DFT results

## Pd$_{3}$Mo (R$\bar{3}$m, no. 166)
EAM (force field) results
remark: without LO-TO splitting
ω$_{max}$(Γ): 204 1/cm

## Ca$_{2}$SrF$_{6}$ (P$\bar{3}$1m, no. 162), -0.8% isotropic strain within the (0001) plane
HISS results
remark: without LO-TO splitting
ω$_{max}$(Γ): 396 1/cm

## GdPd2In (Fm-3m), +2% biaxial strain in the (001) plane, other dimensions held
HSE06 results
remark: without LO-TO splitting
ω$_{max}$(Γ): 130 1/cm

## BiGaO$_{4}$ (Cmmm, no. 65), under +2.25% shear between [100] and [001]
MACE-MPA-0 (machine-learned potential) results
remark: without LO-TO splitting
ω$_{max}$(Γ): 601 1/cm

## ScInN2 (I41/amd)
PET-MAD-S 1.6+D3(BJ) (machine-learned potential) results
remark: without LO-TO splitting
ω$_{max}$(Γ): 516 1/cm

## ZrBa$_{2}$Li$_{2}$S$_{5}$ (C2/m, no. 12)
PET-MAD-S 1.6 (machine-learned potential) results
remark: without LO-TO splitting
ω$_{max}$(Γ): 460 1/cm

## ZrGeO$_{4}$ (zirconium germanate) (Cmmm, no. 65), +1.5% isotropic strain within the (001) plane
GAM results
remark: without LO-TO splitting
ω$_{max}$(Γ): 715 1/cm
measured: unstrained ZrGeO4 (I41/a): highest zone-centre phonon 802 cm⁻¹ (powder, Raman spectroscopy)

## PdPtNi$_{2}$ (P4/mmm, no. 123)
r2SCAN results
remark: without LO-TO splitting
ω$_{max}$(Γ): 233 1/cm